{"formula": "In4Ga2Se5S", "case": "2D sheet, in-plane strain: +0.75%, biaxial", "xc": "DFT (PBEsol)", "avg. NN distance r_NN [Å]": 2.515, "separation of the outermost nuclei along the surface normal [Å]": 5.312, "shortest bond length from In to its first coordination sphere [Å]": 2.539, "d_max from In to its first coordination shell [Å]": 2.763}
{"formula": "NbTe2", "sg": "Pa-3", "xc": "PET-OMat-S (machine-learned potential)", "average volume per atom [Å3/atom]": 28, "lab value": "NbTe2 (C2/m): volume 26.20 Å³/atom (diffraction)"}